Simulation summary

- 1T-HfS₂: DFT (LDA) computed smallest direct gap 1.569 eV
- CrB-type YbSi [Cmcm, #63]: DFT (r2SCAN) (remark: without LO-TO splitting) maximum zone-center phonon frequency (no LO-TO splitting) 369 1/cm
- CV₂ [P3̄m1, #164], ε_biax = +1.5% in the (0001) plane: DFT (PBEsol) atomic volume 10.8 Å3/atom; vs measured: unstrained CV2 (Pbcn): volume 10.99 Å³/atom (diffraction)
- Ca₃AsPO₈ [R3m, #160]: DFT (PBEsol) atomic volume 12.0 Å3/atom
- GaB₇N₇P [Imm2, #44]: DFT (LDA) atomic volume 10.2 Å3/atom
- PbSi6C7 [R3m], -1% biaxial strain in the (0001) plane: DFT (PBEsol) atomic volume 11.1 Å3/atom
- In₂PSb [R3m, #160]: PET-MAD-S 1.6 (machine-learned potential) atomic volume 30.1 Å3/atom
- ZrPtS₂Se₂ [P2/m, #10]: DFT (PBE) computed bandgap energy 0.38 eV
- BaTiS3 [Amm2]: HSE03 (remark: doubtful: the step to a band edge, which was taken from another method's bands, may not hold here) computed bandgap energy 0.38 eV; vs measured: BaTiS3 (hexagonal room-temperature phase, P63cm): band gap 0.3 eV (300 K, scanning tunnelling spectroscopy)
- ZnSiO₃ [Cm, #8], ε_biax = -2% in the (001) plane: DFT (PBEsol) atomic volume 9.7 Å3/atom; vs measured: unstrained ZnSiO3 (C2/c): volume 11.05 Å³/atom (diffraction)
- InBN₂ [C2/m, #12]: hybrid DFT (HSE06) computed bandgap energy 1.03 eV
- AlInGa₄As₆ [Cm, #8], +3.6% (001) biaxial strain, out-of-plane dimension fixed: PBE0@PBE (remark: doubtful: a single step from semilocal orbitals may not be sound here) computed smallest direct gap 0.522 eV
- SrGa2PbO6 [R-3], at 3 GPa: hybrid DFT (HSE06) computed bandgap energy 3.76 eV
- ThRu2Sn2 [I4/mmm]: DFT (PBEsol) atomic volume 21.1 Å3/atom
- HfZr2TiO8 [Cmm2], -3% biaxial strain in the (001) plane: DFT (LDA) computed bandgap energy 2.55 eV
- Sn [Imma, #74]: revPBE+D3(BJ) computed bandgap energy 0.00 eV; vs measured: Sn (α (gray tin), Fd-3m): band gap 0.0 eV (zero-gap)
- TaReS2Se2 [P-6m2]: PBE+D3(BJ) magnetization M 0.05 μB per atom
- Mn5S8 [C2/m]: DFT (PBEsol) (remark: doubtful) maximum spin magnetic moment on a single atom 1.970 Bohr magnetons
- HfZr2GeO8 [Amm2]: DFT (r2SCAN) length of lattice vector a 3.581 Å, lattice parameter b 6.886 Å, cell parameter along the c axis 10.68 Å, density 7.083 g/cm³, mean nearest-neighbour distance 1.957 Å, min. Zr–1NN distance 1.924 Å
- Ga₅P₂As₂Sb [Imm2, #44]: GFN1-xTB (tight binding) θ_D from the mean sound velocity 288.1 K
- PdPtCl4 [Pc]: DFT (PBEsol) (remark: doubtful) orientationally averaged electronic relative permittivity ε_r,∞ 6.390, mean long-wavelength refractive index 2.528
- In₂Ga₃PSb₄ [R3m, #160], ε_biax = -3% in the (101̄0) plane: DFT (r2SCAN) (remark: doubtful: the k-mesh, or the interpolation on it, may be too coarse) near-Fermi-level density of states (DOS, window half-width ≈ 0.2 eV) 0.060 states/eV per atom
- Pd6GeSi2 [P-62m]: LAK (remark: doubtful: it includes the strain energy of another functional's geometry) ΔE_f -0.46 eV/atom
- WZrSi₂O₈ [Pm, #6], fixed WGeSi₂O₈ cell: BLYP near-Fermi-level density of states (DOS, window half-width ≈ 0.4 eV) 0.199 states/eV per atom
- VFe₃N [Pm3̄m, #221]: DFT (PBEsol) (remark: doubtful) density 7.584 g/cm³, mean nearest-neighbour distance 2.007 Å, length of lattice vector a 3.706 Å, ⟨d_NN⟩ (V site, 12-fold coordination) 2.621 Å
- WMo [Ama2, #40]: PW91 (remark: doubtful) near-Fermi-level density of states (DOS, window half-width ≈ 0.2 eV) 0.441 states/eV per atom
- NiTi2 [Fm-3m]: SevenNet-l3i5 (machine-learned potential) longitudinal wave velocity of the polycrystalline aggregate 4.434 km/s, polycrystalline transverse sound velocity 1.538 km/s, θ_D from the mean sound velocity 204.5 K
- SnWO₅ [Pm, #6]: DFT (PBEsol) atomic volume 13.6 Å3/atom
- Na3Y3Se5S [Cm], at 1 GPa: DFT (PBEsol) total (electronic + ionic) dielectric constant 13.6
- CdZn₃O₄ [Pm, #6], ε_biax = -1.5% in the (001) plane: DFT (r2SCAN) average electron effective mass 0.14 m0
- InGaN₂ [P3m1, #156]: PET-MAD-S 1.6 (machine-learned potential) atomic volume 13.4 Å3/atom
- TaW₂ [Fmmm, #69], ε_biax = +0.75% in the (001) plane: DFT (PBE) near-Fermi-level density of states (DOS, window half-width ≈ 0.2 eV) 0.467 states/eV per atom, average Fermi velocity 7.321 10⁵ m/s, total energy per atom referenced to zero strain 2.320 meV atom⁻¹, avg. in-plane stress (+ = tension) 2.930 GPa